DFT results

Formula, Symmetry, System, Theory, Remark, net magnetic moment μ [Bohr magnetons per atom], experiment
tetragonal MnCoPdFe, P4mm, -, LDA, -, 1.96, -
rhombohedral NaCr₃Al₄O₁₂, R-3, -, PBE+U, -, 0.35, -
GdBiFe2O6, Pmc21, -, PBE+U, -, 0.00, -
sarcopside-type Ni₃P₂O₈, -, +2% uniaxial strain along [010], LAK, -, 0.46, -
orthorhombic Ca₃Os₂MnO₉, Cmcm, -, r²SCAN, -, 0.00, -
monoclinic HfNbTi₂O₈, Pm, +3.6% shear strain between [100] and [010], revTPSS, -, 0.06, -
MnFePdNi, P4mm, -, r²SCAN, -, 2.03, -
tetragonal RhMn, P4/mmm, -, LDA, not the ground state, 0.45, -
cubic Fe₃PdN, Pm-3m, on the lattice of Fe3NiN, revPBE, -, 1.63, -
rhombohedral AgCrSeTe, R3m, -1.5% biaxial strain in the (0001) plane, MS2, -, 0.75, -
Ru2PtCoSi4, Pm, -, PBEsol, -, 0.04, -
L12-ordered Fe₃Pt, -, -, vdW-DF-cx, -, 2.02, saturation moment per atom = 2.15 μB